{"formula": "α-caesium molybdate", "xc": "r²SCAN+U+rVV10", "volumetric mass density [g/cc]": 4.52, "energy above the convex hull of competing phases [meV per atom]": -149, "measured": "density = 4.36 g/cm³ (orthorhombic, ceramic, 298 K, theoretical density from X-ray lattice parameters, powder XRD)"}
{"formula": "Zn5In4As4Te5", "sg": "Cmc2_1, no. 36", "xc": "r²SCAN+rVV10", "volume per atom [Å³/atom]": 28.1}
{"formula": "Zr2IrPtAuHg", "sg": "Amm2, no. 38", "case": "(001)-oriented surface", "xc": "r²SCAN", "E_surf [J m-2]": 1.62}
{"formula": "ScTi2Si6", "sg": "Cmcm, no. 63", "case": "(010)-oriented surface", "xc": "the study of adsorption in HSE06 (starting from r²SCAN's structures)", "chlorine adsorption energy calculated with the HSE06 hybrid functional [eV]": -1.06, "ΔE_ads(OH) at the HSE06 level [eV]": -0.57, "ΔE_ads(Cl) − ΔE_ads(OH) (HSE06) [eV]": -0.49}
{"formula": "TaRu8Rh19", "sg": "P3m1, no. 156", "xc": "r²SCAN", "elastic shear modulus [GPa]": 154, "tensile modulus [GPa]": 393}
{"formula": "GaCr8Te16", "sg": "R-3m, no. 166", "xc": "r²SCAN+rVV10", "volumetric mass density [g/cc]": 6.36, "energy above the convex hull of competing phases [meV per atom]": 44, "cohesive energy [eV/atom]": 3.29, "DOS(E_F) [per eV per atom]": 0.37}
{"formula": "Ni7Ga2O10", "sg": "P-1, no. 2", "xc": "r²SCAN+U", "ferromagnetic stabilization energy relative to the lowest competing magnetic order [meV per magnetic atom]": -73}
{"formula": "WSeS (tungsten sulfoselenide)", "sg": "P-3m1, no. 164", "xc": "HSE06", "computed minimum direct band gap [eV]": 1.51, "computed band gap in the presence of spin-orbit coupling [eV]": 0.90, "measured": "WSeS (P3m1): optical gap = 1.84 eV (film, 1 layer, photoluminescence band centre); WSeS (alloy, P63/mmc): optical gap = 1.77 eV (1 layer, micro-photoluminescence peak)"}
{"formula": "Na8CaZnW2N8", "sg": "C2, no. 5", "case": "(110)-oriented surface", "xc": "r²SCAN", "remark": "may be polar", "E_surf [J m-2]": 0.95}
{"formula": "Ge", "sg": "P2/m", "xc": "r²SCAN+rVV10", "weighted surface energy γ̄ (Wulff shape) [J m-2]": 1.00, "relative area of the most exposed facet family in the Wulff construction [%]": 37, "flatness of the crystal's equilibrium form": 1.45, "elongation of the equilibrium crystal shape": 1.05, "equilibrium morphology sphericity": 0.90, "E_f of a 5 nm nanoparticle [eV/atom]": 0.237, "measured": "Ge (Fd-3m): surface energy = 1.06 J/m² ({111} implied)"}
{"formula": "PbMgTeO6", "sg": "P4_2nm, no. 102", "xc": "r²SCAN+rVV10", "total magnetic moment per atom [Bohr magnetons per atom]": 0.00}
{"formula": "Pt5Au3Al", "sg": "C2/m, no. 12", "xc": "r²SCAN", "volumetric mass density [g/cc]": 18.56, "energy above the convex hull of competing phases [meV per atom]": 59, "cohesive energy [eV/atom]": 4.97, "DOS(E_F) [per eV per atom]": 0.57}
{"formula": "Ca2PbSnSi2O10", "sg": "P21", "case": "neutral O vacancy", "xc": "r²SCAN", "change in net magnetic moment per vacancy [μ_B]": 0.00}
{"formula": "Zr4TiAgIn2", "sg": "I4/mcm", "xc": "r²SCAN", "elastic shear modulus [GPa]": 46, "tensile modulus [GPa]": 121}
{"formula": "Co2Ir3Zn3", "sg": "P-6m2, no. 187", "xc": "r²SCAN", "ΔE_f [eV/atom]": -0.04}
{"formula": "CaTh4(AsO4)6", "sg": "C2, no. 5", "xc": "HSE06", "computed E_g [eV]": 5.82}
{"formula": "LaAl3C3", "sg": "P6_3/mmc, no. 194", "case": "(20-21)-oriented surface", "xc": "r²SCAN", "E_surf [J m-2]": 1.45}
{"formula": "AgZn2GaTe4", "sg": "I-42m, no. 121", "xc": "HSE06 with spin-orbit coupling", "computed E_g [eV]": 1.39}
{"formula": "TlY2BiO7", "sg": "P-1, no. 2", "xc": "r²SCAN", "total magnetic moment per atom [Bohr magnetons per atom]": 0.00}
{"formula": "Pa2N3F", "sg": "P4_2/mcm, no. 132", "xc": "SCAN", "total magnetic moment per atom [Bohr magnetons per atom]": 0.00}
{"formula": "Sc3W8N16", "sg": "R-3m", "case": "(0001) surface", "xc": "r²SCAN", "E_surf [J m-2]": 1.34}
{"formula": "ZrRuIr2", "sg": "P4/mmm, no. 123", "xc": "r²SCAN", "volume per atom [Å³/atom]": 15.4}
{"formula": "CsSc6Zr3Te12", "sg": "P-62m", "xc": "r²SCAN+rVV10", "elastic shear modulus [GPa]": 14, "tensile modulus [GPa]": 36}
{"formula": "Li4Ca3Si2N6", "sg": "C2/m, no. 12", "xc": "HISS", "computed electronic band gap at the HISS level [eV]": 4.19, "offset of the lowest direct gap above the band gap calculated with HISS [eV]": 0.08}